revPBE gives the (001) Nb2WMo2 surface (C2/m) (8.2-Å-thick slab) a computed band gap of 0.0 eV.
GW (G0W0@PBE) predicts that InBN2 (P3m1) has a computed band gap of 1.3 eV.
Experiment gives bulk CrBr3 (R-3) an optical gap of 1.68 eV (4.2 K, optical absorption). r2SCAN+rVV10 predicts that a 2D form of rhombohedral chromium(III) bromide (1L) has a computed band gap of 2.2 eV.
As measured, TiO2 (tetragonal) has a band gap of 3.05 eV. PBEsol predicts that baddeleyite titania has a computed band gap of 2.2 eV.